Computed values

aluminum tantalum oxide (AlTaO4) (space group Pbcn), biaxially strained by -0.8% in the (010) plane
functional: PBEsol
theoretical band gap: 3.37 eV

TaNbSb2O10 (space group Pm), biaxially strained by -1.5% in the (100) plane
functional: PBE
theoretical band gap: 1.39 eV

ordered Mg0.25Zn0.75O (space group Cm)
functional: r²SCAN+D3(BJ)
theoretical band gap: 1.81 eV
expt.: Mg0.25Zn0.75O (alloy, P63mc): band gap 3.83 eV (film, optical absorption)

ordered Hf0.6Ti0.4N (space group R-3m), uniaxial ε_[0001] = +2%, ε⊥ = 0
functional: PBEsol
theoretical band gap: 0.00 eV

zincblende BeS
functional: RPBE
theoretical band gap: 4.06 eV
expt.: band gap 5.5 eV

alpha-NaAlO2, biaxially strained by +1.2% in the (0001) plane
functional: GLLB-SC
theoretical band gap: 8.18 eV

WMoS4 (space group P-6m2), -2% biaxial strain in the (0001) plane
functional: GW (G₀W₀@LDA)
theoretical band gap: 1.35 eV
expt.: unstrained WMoS4 (alloy, P63/mmc): band gap 1.4 eV (photoluminescence at ambient conditions)

ordered Hf0.5Zr0.5S2 (space group I-4m2), at a pressure of 5 GPa
functional: LDA
theoretical band gap: 0.00 eV

Sn3PbGe4Si4 (space group Cm), uniaxial strain ε = +0.5% along [010]
functional: r2SCAN
remark: doubtful: the gap is so narrow that the bands may be crossed or inverted
theoretical band gap: 0.08 eV

yttrium niobium oxide (YNbO4) (space group P2_1)
functional: PBEsol
theoretical band gap: 2.57 eV
expt.: YNbO4 (C2/c): optical gap 4.3 eV (luminescence excitation spectrum)

sodium protactinium fluoride (Na3PaF8) (space group I4/mmm)
functional: r2SCAN
theoretical band gap: 4.94 eV

MgGeN2 (space group R3m)
functional: HSE06
theoretical band gap: 1.44 eV
expt.: MgGeN2 (Pna21): band gap 4.28 eV (film, optical transmittance)

tungsten sulfide (WS2) (space group P6_3/mmc)
functional: HSE06
theoretical band gap: 1.44 eV
expt.: band gap 1.35 eV (indirect)

ordered Ge0.25Si0.75O2 (space group P2/m), uniaxial ε_[100] = -2.4%, ε⊥ = 0
functional: HSE06@PBE
theoretical band gap: 6.25 eV

ordered PbS0.5Se0.5 (space group C2/m), biaxially strained by +3% in the (001) plane
functional: WC
remark: doubtful: the gap is so narrow that the bands may be crossed or inverted
theoretical band gap: 0.10 eV
expt.: unstrained PbS0.5Se0.5 (alloy, Fm-3m): band gap 0.33 eV (300 K)

ordered Ga0.5Al0.5As (space group P-4m2), (001)-plane biaxial strain: -4.5%, cell clamped out of plane
functional: PBE+SOC
theoretical band gap: 0.95 eV

magnesium manganese oxide (MgMnO2) (space group C2/m)
functional: r²SCAN+rVV10
theoretical band gap: 2.17 eV

Ge2SiN4 (space group I-42d), (001)-plane biaxial strain: -3.6%, cell clamped out of plane
functional: PBE+D3
theoretical band gap: 3.26 eV

cubic PbTiO3
functional: r2SCAN
theoretical band gap: 1.96 eV

Ti3Zn (space group Pmm2), -0.75% biaxial strain in the (001) plane
functional: PBEsol
theoretical band gap: 0.00 eV

Zr3CN2 (space group P-3m1), +0.75% biaxial strain in the (11-20) plane
functional: PBE
theoretical band gap: 0.00 eV

baddeleyite-type HfO2
functional: RPBE
theoretical band gap: 4.11 eV
expt.: band gap 5.9 eV

In4Se3S (space group Pm-3m), -1.5% uniaxial strain along [111]
functional: LDA
theoretical band gap: 0.00 eV

ordered AlP0.5As0.5 (space group R3m), biaxially strained by +2% in the (0001) plane
functional: GW (G₀W₀@PBEsol)
theoretical band gap: 1.99 eV

copper bromide (CuBr) (space group P6_3/mmc)
functional: HSE06
theoretical band gap: 2.12 eV
expt.: CuBr (F-43m): band gap 3.08 eV

Zn3SSeTe (space group P3m1)
functional: HSE06@PBE
theoretical band gap: 1.19 eV

ordered Cd0.5Zn0.5Te (space group R3m)
functional: PBE0@PBE
theoretical band gap: 2.25 eV

cubic SrTiO3 (space group Pm-3m)
functional: WC
theoretical band gap: 1.79 eV
expt.: band gap 3.25 eV (perovskite, indirect)

CaInNH2 (space group P-6m2)
functional: LDA (VWN)
theoretical band gap: 0.49 eV

InGa3O6 (space group Cm)
functional: PBE+D4
theoretical band gap: 1.58 eV
expt.: (In0.25Ga0.75)2O3 (alloy): band gap 4.55 eV (PLD film)

InAlPSb (space group Pmm2)
functional: HSE06@PBE
theoretical band gap: 0.86 eV

MgZnO2 (space group R-3m)
functional: HSE06@PBE
theoretical band gap: 4.46 eV
expt.: Mg0.5Zn0.5O (alloy): band gap 4.5 eV (film, metastable solid solution)